Simulation summary

CrSb2 (Pnnm, #58) by revPBE+D3 (remark: D3 may have made this false) -> unit-cell parameter a 5.928 Å, b-axis length 6.786 Å, lattice parameter c 3.271 Å [measured: a = 6.02 Å (γ oP6, on the paper's own axes)]
WCl4 (C2/m, #12) by RPBE -> magnetization M 0.00 μ_B/atom
1T-ZrS2 by r2SCAN+rVV10 (remark: without LO-TO splitting) -> ω_max(Γ) 328 cm-1 [measured: highest zone-centre phonon 332.7 cm⁻¹ (1T trigonal (phase I), powder, Raman scattering)]
CsSbS2 (P2_1/c, #14) by vdW-DF2 -> ΔHf -0.87 eV per atom
chalcopyrite CuAlS2 by LDA -> B0 99 GPa [measured: bulk modulus 94 GPa (chalcopyrite)]
beta-CdTeO3 (Pnma, #62) by HSE06 -> unit-cell parameter a 7.590 Å, b-axis length 14.462 Å, lattice parameter c 11.187 Å [measured: a = 7.458, b = 14.522, c = 11.046 Å (293 K, diffraction, on the paper's own axes)]
Pd2ZrSn (Fm-3m, #225) by PBE+D3 -> mean atomic volume 17.6 Å³/atom
ZrSiS (P4/nmm) by SCAN -> ΔHf -1.35 eV per atom
Na2In2GeSe6 (Cc, #9), geometry: r2SCAN-rVV10 by G0W0 from PBE -> calculated smallest direct band-gap energy Eg,dir 2.74 eV [measured: band gap 2.47 eV (monoclinic)]
cubic Laves phase LuFe2 by r2SCANh -> ΔHf 0.02 eV per atom
hexagonal perovskite Ba3MgSb2O9 by PBEsol -> mean atomic volume 14.2 Å³/atom [measured: volume 14.21 Å³/atom (diffraction)]
FeB-type HfSi by PET-OMATPES (a learned potential that was trained on r2SCAN), at its own relaxed structure and not DFT's -> mean atomic volume 16.9 Å³/atom [measured: volume 16.97 Å³/atom (diffraction)]